ZnCoSnO4 in Imma, No. 74 / r2SCAN+U / net spin moment: 0.0 Bohr magnetons per atom
Mn4FeZnN2 in P-6m2, No. 187 / r²SCAN / d ln M/d ln V: 1.07 / bulk modulus under hydrostatic loading: 106 GPa
VMoIr6 in P-6m2 / r²SCAN / abs. cross section per particle volume (small sphere in water, 400–700 nm): 5.5 μm²/μm³ / abs. cross section per particle volume (small sphere in water, 700–1350 nm): 2.8 μm²/μm³
SrAu2Zn3 in P6/mmm, No. 191 / r²SCAN / unscreened Drude plasma frequency ħω_p: 6.56 eV / smallest principal Drude plasma energy ħω_p: 5.57 eV / lowest plasmon energy ħω_pl: 8.87 eV / plasmonic quality factor −ε_1/ε_2 at 633 nm: 1.2 / absorptance averaged over the solar spectrum in the opaque limit: 23 % / VLT (10 nm film): 36 %
KLi2AsO4 in I-42m, No. 121 / r2SCAN shifted to the HSE06 gap / ordinary-ray index of refraction at a wavelength of 589 nm: 1.65 / refractive index at 589 nm for light polarized along c: 1.66
DyNbO4 in C2/c, No. 15 / HSE (remark: 4f levels left out) / theoretical minimum vertical gap between the valence and conduction bands: 5.38 eV [experimental value: band gap 4.93 eV (monoclinic fergusonite, powder, UV-vis diffuse reflectance)]
C7H5ClN2O3 in P21/c, No. 14 / r2SCAN+rVV10 / per-atom electron population of the occupied C(2p) states: 2.6 / occupied C 2p band centre relative to the VBM: -4.60 eV / per-atom electron population of the occupied H(1s) states: 0.6 / occupied H 1s band centre relative to the VBM: -5.94 eV / per-atom electron population of the occupied O(2p) states: 4.5 / occupied O 2p band centre relative to the VBM: -2.95 eV
FrGdCdTe3 in Cmcm, No. 63 / r2SCAN+rVV10 / minimum Cd–Te interatomic distance: 2.79 angstrom / minimum Gd–Te interatomic distance: 3.14 angstrom / minimum Fr–Te interatomic distance: 3.88 angstrom
Na3MnCr2Se6 in C2/m / r²SCAN / atomic volume: 21 Å^3/atom
Ti2CrCo in P4/mmm / r²SCAN / per-atom electron population of the occupied Ti(3d) states: 2.9 / band center ε_3d − E_F of occupied Ti states: -1.89 eV / per-atom electron population of the occupied Cr(3d) states: 5.3 / band center ε_3d − E_F of occupied Cr states: -1.63 eV / per-atom electron population of the occupied Co(3d) states: 7.8 / band center ε_3d − E_F of occupied Co states: -2.34 eV
Sc6IrCu2 in Immm, No. 71 / r²SCAN / Sc 3d contribution to N(E_F) in states per eV per Sc atom: 0.81 / Ir 5d contribution to N(E_F) in states per eV per Ir atom: 0.12 / Cu 3d contribution to N(E_F) in states per eV per Cu atom: 0.082
Pt3Ag7 in Amm2, No. 38 / r²SCAN / 450 nm reflectance: 56 % / 550 nm reflectance: 60 % / 633 nm reflectance: 62 % / 650 nm reflectance: 62 %
CsC2AsH6Se2 in C2/c, No. 15 / r²SCAN (remark: elastically unstable) / mass per unit volume: 2.96 g cm⁻³
NiIr5 in Pmmn, No. 59 / r²SCAN / d ln M/d ln V: 19.3 / bulk modulus under hydrostatic loading: 343 GPa
SrPtGa2 in Cmcm, No. 63 / r²SCAN / minimum Pt–Ga interatomic distance: 2.51 angstrom / minimum Sr–Ga interatomic distance: 3.35 angstrom
La3AlSe6 in Cmc21, No. 36 / r2SCAN+rVV10 / average Bader volume per La atom: 22.2 Å^3 / average Bader volume per Al atom: 6.5 Å^3 / average Bader volume per Se atom: 36.4 Å^3